MACE-MPA-0 (machine-learned potential) gives ordered LaSc4Al0.5In0.5N6 (C2/m) (remark: doubtful: the cell and its end members may not have kept one structure) a ΔH_mix relative to LaSc4InN6 (C2/m) and LaSc4AlN6 (C2/m) of 0.093 meV per atom. DFT (PBEsol) predicts that a chlorine-for-nitrogen substitution (next to 2 Hf and 4 Zr) in ordered Hf0.25Zr0.75N (Imm2) (Cl doping level: 12.5%) has a density of electronic states g(E) within roughly 0.4 eV on either side of the Fermi level of 0.332 states/eV per atom. DFT (PBE) predicts that the (010) surface plane of ordered Zr0.5Ti0.5Si (Pmc2_1) (5.2-Å-thick slab) has a density of electronic states g(E) within roughly 0.2 eV on either side of the Fermi level of 1.243 states/eV per atom. DFT (PBEsol) predicts that a neutral selenium-on-tellurium antisite in a sheet of Bi2 Se2 Te1 (35 atoms/cell) has an electron affinity χ of 5.0 eV. DFT (r2SCAN) predicts that the (110) surface plane of Ni2Au3Al3 intermetallic (P4mm) (6.9-Å-thick slab) has a density of electronic states g(E) within roughly 0.2 eV on either side of the Fermi level of 0.447 states/eV per atom. DFT (PBEsol) predicts that the (11-20) surface of CdHgBe2S4 (P3m1) (9.3 Å film) has an electron affinity χ of 4.1 eV. DFT (PBEsol) predicts that C1 N2 Nb3 (P6_322) has a ΔHf of -1.1 eV atom⁻¹. PET-OMat-S (machine-learned potential) gives the tungsten zirconium titanium nitride WZr2TiN4 (P4/mmm) an average volume per atom of 11 A^3/atom. DFT (PBEsol) gives the (110) surface of NaScHgCd (P4mm) (4.9 Å film) a workfunction of 3.1 eV. DFT (PBEsol) gives CoNiCdGe (P4mm) (remark: without LO-TO splitting) a maximum zone-center phonon frequency (no LO-TO splitting) of 249 1/cm. DFT (LDA) predicts that ordered Ag2PbSi0.5Ge0.5S4 (C2) (remark: doubtful: it includes the strain energy of another functional's geometry) has a ΔH_mix relative to Ag2PbGeS4 (Aem2) and Ag2PbSiS4 (Aem2) of -0.616 meV per atom. DFT (PBEsol) predicts that ordered CuTe0.5Se0.5 (P3m1) has an average volume per atom of 21 A^3/atom. DFT (PBEsol) predicts that the (10-10) surface plane of hafnium tantalum carbide Hf2TaC3 (P-3m1) (11.1-Å-thick slab) has a γ_surf of 3.9 J/m2. PET-MAD-S 1.6 (machine-learned potential) gives AuCu3-type YIn3 (Pm-3m) an average volume per atom of 25 A^3/atom. Experimentally, it has a volume of 24.33 Å³/atom (diffraction). PET-OMat-S+D3(BJ) (machine-learned potential) gives Al4P3As (R3m) a ΔHf of -0.5 eV atom⁻¹. DFT (PBEsol) predicts that the (001) surface plane of rock-salt TiN (Fm-3m) (18.9-Å-thick slab) has a workfunction of 3.0 eV. Experimentally, TiN (Fm-3m) has a work function of 4.7 eV. DFT (PBEsol) gives the (001) surface plane of CrB-type ZrNi (10.0-Å-thick slab) a γ_surf of 2.1 J/m2. DFT (PBE) gives the strontium hafnium tin oxide Sr2HfSnO6 (I4/m) a ΔHf of -2.8 eV atom⁻¹. optB88-vdW predicts that tetragonal NaTaO3 (P4/mbm) has a calculated energy gap of 2.4 eV. In experiments on NaTaO3 (phase not stated), the band gap is 4.0 eV (powder, NiO-loaded photocatalyst). DFT (PBEsol) predicts that Br2 Cl1 Cs1 Sc1 (Cmmm) (+2.25% biaxial strain in the (110) plane) has a density of electronic states g(E) within roughly 0.4 eV on either side of the Fermi level of 0.549 states/eV per atom. DFT (PBEsol) predicts that the (110) surface plane of titanium tin sulfide TiSnS4 (Imma) (10.2-Å-thick slab) (remark: doubtful: it includes the strain energy of another functional's geometry) has a γ_surf of 0.3 J/m2. PBE+rVV10L predicts that the niobium oxide Nb2O5 (Cm) (remark: doubtful: it includes the strain energy of another functional's geometry) has a ΔHf of -2.7 eV atom⁻¹. Experiment gives Nb2O5 (phase not stated) a formation enthalpy of -1940 kJ/mol (298 K). DFT (r2SCAN) gives NiW (P4/mmm) a density of electronic states g(E) within roughly 0.2 eV on either side of the Fermi level of 0.862 states/eV per atom. DFT (PBEsol) predicts that the (001) surface plane of MgHg2 intermetallic (I4/mmm) (8.8-Å-thick slab) (remark: doubtful) has a density of electronic states g(E) within roughly 0.2 eV on either side of the Fermi level of 0.453 states/eV per atom. DFT (PBE) gives the lithium iodide LiI (Fm-3m) a ΔHf of -1.3 eV atom⁻¹. In the lab, LiI (Fm-3m) shows a formation enthalpy of -64.8 kcal/mol, or -1.41 eV/atom (single crystal, 298 K). PBE0 gives ScInO3 (R32) a calculated energy gap of 5.3 eV. DFT (r2SCAN) predicts that the (010) surface of HfZrO4 (Pmmn) (7.1 Å film) has a valence band maximum below the vacuum level of 6.1 eV. hybrid DFT (HSE06) gives a vanadium-for-tantalum substitution in Mo1 S3 Ta1 Te1 (P3m1) (1 of 4 replaced) a M_tot per cell of 1.843 Bohr magnetons and a largest atomic spin magnetic moment of 1.523 Bohr magnetons. DFT (PBE) gives L12 TiNi3 (remark: doubtful) a density of electronic states g(E) within roughly 0.4 eV on either side of the Fermi level of 0.315 states/eV per atom. DFT (r2SCAN) predicts that the (010) surface of PdSe2 (Pa-3) (9.4 Å film) (remark: doubtful: it includes the strain energy of another functional's geometry) has a γ_surf of 0.3 J/m2. PBE+D3(BJ) gives a vanadium-for-molybdenum substitution (site 2 of 2) in tungsten molybdenum sulfide WMo2S6 (Cm) (1 of 6 replaced) an energy of substitution of 0.0 eV. PBE+rVV10L predicts that the (100) surface plane of D022 VPd3 (I4/mmm) (3.8-Å-thick slab) has a workfunction of 4.9 eV.